Simulation summary

compound; space group; case; theory; remark; result; experiment
zinc blende ZnO; -; stress-free; r2SCAN+rVV10; -; a lattice parameter 4.539 Å; -
Hf-doped rutile TiO2 (4 Hf replacing Ti in 8 formula units); -; one SQS supercell relaxed to zero stress, Cm symmetry, parent rutile axes, a ≤ b; r2SCAN+rVV10; not checked against measurements; "unit cell parameter a 4.715 Å; length of lattice vector b 4.715 Å; c 3.090 Å; unit-cell volume per formula unit (V/Z) 34.34 Å3; greatest deviation of any interaxial angle from 90° 0.7 °"; -
perovskite cell of 8 CaTiO3 units with 4 of its titanium atoms replaced by hafnium; -; one special quasirandom structure, stress-free, space group P1, pseudo-cubic axes ordered a ≤ b ≤ c; LDA; not checked against measurements; "unit cell parameter a 3.852 Å; length of lattice vector b 3.858 Å; c 3.870 Å; unit-cell volume per formula unit (V/Z) 57.48 Å3; average M–X–M angle between connected octahedra 148.3 °; greatest deviation of any interaxial angle from 90° 1.8 °"; -
layered hexagonal (held flat) AlN with compensating vacancies on 4.17% of the cation sites and compensating vacancies on 4.17% of the N sites; -; no external stress, supercell composition Al46N46; r2SCAN+rVV10; -; "a lattice parameter 3.298 Å; lattice parameter c 4.139 Å"; -
hcp Re; P63/mmc; -; RPBE; the lattice has imaginary phonons at 295 K in one or more functionals; "unit-cell parameter a 2.7851 Å; c 4.5003 Å"; a = 2.761, c = 4.458 Å (hcp, 293 K)
wurtzite-structure GaN containing 4.17 at.% lithium and 8.33 at.% hafnium relative to total cations; -; no applied stress, one SQS realization with cell contents Ga42Hf4Li2N48; PBEsol; not checked against measurements; "a lattice parameter 3.217 Å; lattice parameter c 5.204 Å"; -
HfO2 in the polar orthorhombic Pca2_1 structure with Gd replacing 6.25% and Ti replacing 3.12% of the cations, charge-balanced by vacancies on 1.56% of the O sites; -; no applied stress, one SQS realization with cell contents Hf29Gd2TiO63; r2SCAN+rVV10; not checked against measurements; "a lattice parameter 5.236 Å; unit-cell dimension along the b axis 5.046 Å; lattice parameter c 5.074 Å"; -
zinc blende Al0.67Sc0.33N with Ga on 25% of the cation sites; -; stress-free, one quasi-random Al20Sc16Ga12N48 cell; LDA; -; a lattice parameter 4.524 Å; -
L12 LaTl3; Pm-3m; -; r2SCAN; -; unit-cell parameter a 4.864 Å; a = 4.806 Å (experimental value quoted from Gambino et al. 1968)
wz-GaN with a cation-site Sc concentration of 8.33%; -; (0001) film, 0% biaxial strain, one Ga44Sc4N48 SQS; LDA; not checked against measurements; "a lattice parameter 3.180 Å; lattice parameter c 5.151 Å"; -
rutile TiO2 with 2 Al for Ti and 1 O vacancy in 8 formula units; -; lowest arrangement found, (110) film strained 50% of the way to the lattice of SnO2, space group P1, the ideal rutile cell's axes a ≤ b; PBEsol; "not checked against measurements; its symmetry isn't settled"; "unit cell parameter a 4.545 Å; length of lattice vector b 4.547 Å; c 3.080 Å; unit-cell volume per formula unit (V/Z) 31.82 Å3; greatest deviation of any interaxial angle from 90° 0.9 °"; -
perovskite cell of 8 SrTiO3 units with 1 of its strontium atoms replaced by barium; -; stress-free, space group R3, pseudocubic axes a ≤ b ≤ c; PBEsol; "not checked against measurements; its symmetry isn't settled"; "unit cell parameter a 3.905 Å; length of lattice vector b 3.905 Å; c 3.905 Å; unit-cell volume per formula unit (V/Z) 59.57 Å3; average M–X–M angle between connected octahedra 173.0 °"; -